DFT results

## cobalt zinc boride Co5ZnB2 (I4/mcm)
r²SCAN results
volume per atom: 9.6 A^3/atom

## LaLuSe3 (Cmcm), (001) surface
r2SCAN+rVV10 results
E_surf: 0.87 J/m^2

## ScSbO4 (P21/c)
r2SCAN+rVV10 results
bulk modulus B: 199 GPa

## cadmium rhodium sulfide CdRh2S4 (Fd-3m)
HSE06 results
computed VBM–CBM gap: 1.94 eV

## Mg2InSbO6 (R3)
r²SCAN results
net spin moment: 0.00 μB/atom

## platinum gallium silicide Pt3Ga2Si4 (P4/mbm)
r²SCAN results
bulk modulus B: 157 GPa

## 2H-niobium disulfide
r²SCAN results
computed direct band gap: 0.30 eV

## Pb2Ge(SeO3)4 (P2_1/c)
r²SCAN results
volumetric mass density: 5.92 g/cc
energy above the lowest-energy combination of other phases: -6 meV per atom
energy of cohesion: 3.95 eV per atom
expt.: Pb2Ge(SeO3)4 (monoclinic): density = 6.036 g/cm³ (single crystal, calculated from X-ray cell)

## TlGa9(OH)10F20 (P-1), (21-2) surface plane
r²SCAN results
E_surf: 0.65 J/m^2

## calcium tin telluride CaSn3Te4 (I-43m)
r²SCAN results
formation energy: -0.66 eV per atom

## tantalum nitride (I4_1md)
r²SCAN results
volume per atom: 10.8 A^3/atom
expt.: TaN (P6/mmm): volume = 11.31 Å³/atom (diffraction)

## zinc beryllium telluride ZnBe3Te4 (R3m)
r²SCAN results
electronic contribution to the dielectric constant from r2SCAN: 7.11

## ZnGaIO6 (P312)
r2SCAN+rVV10 results
volumetric mass density: 6.55 g/cc
energy above the lowest-energy combination of other phases: 101 meV per atom
energy of cohesion: 3.64 eV per atom

## tantalum vanadium tungsten sulfide Ta7V12WS38 (P3)
r²SCAN results
volume per atom: 19.5 A^3/atom

## lead scandium zirconium nitride Pb2Sc5Zr2N6 (P6_3/mmc)
r2SCAN+rVV10 results
volume per atom: 14.3 A^3/atom

## yttrium iridium tungsten selenide YIrW3Se12 (R3)
HSE06+D3 results
computed direct band gap: 1.58 eV
computed fundamental gap including spin–orbit effects: 1.39 eV
volumetric mass density: 6.07 g/cc
energy above the lowest-energy combination of other phases: 420 meV per atom

## iridium germanide IrGe (Pnma), (001) surface plane
r²SCAN results
work function φ: 4.67 eV

## intermetallic V2Re (I4/mmm), (213) surface plane
r²SCAN results
E_surf: 3.59 J/m^2

## CdZnTeSe (R3m)
r2SCAN+rVV10 results
net spin moment: 0.00 μB/atom

## sodium antimony disulfide (P1)
HSE06 results
formation energy: -0.72 eV per atom

## intermetallic Ce2IrAg (P2_1/m)
r²SCAN results
computed VBM–CBM gap: 0.00 eV

## strontium vanadium oxide Sr7V4O17 (R-3m)
HSE06 results
computed VBM–CBM gap: 4.97 eV

## intermetallic W4CoIr3 (Pmm2)
r²SCAN results
volumetric mass density: 19.64 g/cc
energy above the lowest-energy combination of other phases: 69 meV per atom
energy of cohesion: 7.40 eV per atom
electronic density of states at the Fermi level N(EF): 0.61 per eV per atom

## RbPuCl6 (P-31c)
r2SCAN+U results
volume per atom: 34.0 A^3/atom

## WTeO6 (P-3m1)
r2SCAN+U results
formation energy: -1.59 eV per atom

## titanium tungsten oxide Ti2WO7 (P2_1/m)
r2SCAN+rVV10 results
volumetric mass density: 5.34 g/cc
energy above the lowest-energy combination of other phases: 55 meV per atom
energy of cohesion: 6.72 eV per atom
electronic density of states at the Fermi level N(EF): 0.04 per eV per atom

## Al23SnB8N32 (P1)
r²SCAN results
computed VBM–CBM gap: 1.35 eV

## magnesium tin iodide Mg2SnI6 (P-31m), (10-12) surface plane
r2SCAN+rVV10 results
E_surf: 0.20 J/m^2

## ZrTa2O7 (Cm)
HSEsol results
computed VBM–CBM gap: 4.45 eV

## Th3C4As (I-42m), (110) surface plane
r2SCAN+rVV10 results
E_surf: 0.80 J/m^2

## Na2LiY2B3N6 (Pn-3m)
r²SCAN results
electronic contribution to the dielectric constant from r2SCAN: 4.56

## ordered Zr0.5Ti0.5In (I4/mmm)
r²SCAN results
bulk modulus B: 98 GPa